[SevenNet-0 (machine-learned potential)] hafnium titanium tin sulfide Hf2TiSnS8, 2D sheet, in-plane strain: +0.8%, biaxial: strain-induced change in total energy = 1.104 meV atom⁻¹, average in-plane stress (tensile positive) = 0.579 N/m
[PBEsol] monoclinic hafnium(IV) silicate in P2_1, -3% biaxial strain parallel to (001), zero out-of-plane strain: strain-induced change in total energy = 2.861 meV atom⁻¹, average in-plane stress (σ_xx + σ_yy)/2 (tensile > 0) = -0.726 GPa
[r2SCAN] orthorhombic cesium manganese telluride Cs2MnTe2 in Ibam, -3% uniaxial strain parallel to [010]: longest center-to-vertex distance in the Mn coordination polyhedron = 2.780 Å, mean ε_trans = 0.734 %
[LDA] trigonal Al3As2Sb in P3m1: m_e* = 0.19 mₑ
[LDA] FePt2Ni in P2/m (remark: doubtful: it includes the strain energy of another functional's geometry): formation enthalpy = -0.07 eV per atom
[PBEsol] trigonal Pb2CdS2Se in P3m1: volume = 24.5 Å3/atom
[PBE] Fe5NiO8 in R-3m, +1% biaxial strain in the (0001) plane, other dimensions held (remark: not the ground state): spin polarization around the Fermi energy = -21.00 %, largest atomic spin magnetic moment = 3.845 Bohr magnetons, average in-plane stress (σ_xx + σ_yy)/2 (tensile > 0) = 2.617 GPa
[PBE] tetragonal MnFe3Pd2Pt2 intermetallic in P4mm: electronic density of states near the Fermi level (within about 0.2 eV) = 0.686 states/eV per atom, spin polarization around the Fermi energy = -50.00 %, largest atomic spin magnetic moment = 3.707 Bohr magnetons
[PBE] hexagonal tantalum tin sulfide TaSnS2 in P6_3/mmc: volume = 21.3 Å3/atom [experiment: volume 20.49 Å³/atom (diffraction)]
[r2SCAN] corundum-type gallia, biaxial ε_∥ = +2.4%, (0001) plane: out-of-plane strain ε_⊥ for the (0001) orientation = -1.697 %
[PBE+D3(BJ)] trigonal bismuth selenide Bi2Se in P-3m1: lattice parameter a = 4.185 Å, c lattice constant = 23.96 Å, density = 9.083 g/cc, average nearest-neighbor distance = 3.019 Å
[Tersoff (force field)] wurtzite gallium monoarsenide, biaxial ε_∥ = +3%, (0001) plane: strain-induced change in total energy = 16.44 meV atom⁻¹, average in-plane stress (σ_xx + σ_yy)/2 (tensile > 0) = 3.753 GPa